Calculated properties

At the BEEF-vdW level, IrSbTe (space group Pca2₁) shows a mean electron mass of 0.94 m_e.
At the optB88-vdW level, Ca2CuO3 (space group Immm) (+1% biaxial strain in the (100) plane) shows a density of states within about 0.2 eV of the Fermi level of 0.122 states/eV per atom.
At the HSE06+D3 level, LaBrI₂ (space group Cmcm) ((010) in-plane biaxial strain of +1.5%) shows a calculated smallest direct gap of 3.554 eV, an energy relative to the unstrained cell of 3.307 meV/atom and a mean in-plane stress, positive in tension of 0.925 GPa.
According to AM05, SrBrI (space group P4/nmm) has a calculated smallest direct gap of 3.856 eV. Measurements on SrBrI (Pnma) find an optical gap of 5.7 eV (78 K).
According to r²SCAN, Mo2RuRh3Si2 (space group I4mm) (-0.8% uniaxial strain along [110]) has a volume of 13.4 Å³/atom.
At the PBEsol level, palladium diselenide (PdSe₂) (space group P2₁/c) (pressurized to 1 GPa) (remark: doubtful: the cell's symmetry or starting geometry may have kept it from a lower structure) shows a lowest optical phonon at the zone centre (negative if imaginary) of 50.19 cm⁻¹.
According to HSE06, TaCrC (space group P3m1) has a density of states within about 0.2 eV of the Fermi level of 0.292 states/eV per atom and a mean Fermi velocity of 5.484 10⁵ m/s.
According to PBEsol, CuAgIn₂S₄ (space group I4̄) has a volume of 22.2 Å³/atom.
At the r²SCAN+SOC level, CuAl₇ (space group Fm3̄m) (in the unit cell of AgAl₇) (remark: doubtful) shows a density of states within about 0.2 eV of the Fermi level of 0.300 states/eV per atom.
According to PET-OMat-S+D3(BJ) (machine-learned potential), ZnCd₃SSe₂Te (space group Amm2) has an energy of formation of -0.49 eV/atom.
At the PBEsol level, Rb₂Au₂Se₃S (space group Amm2) shows a volume of 28.2 Å³/atom.
According to PBEsol, InAsO₃ (space group R3m) has a bulk modulus of 82 GPa.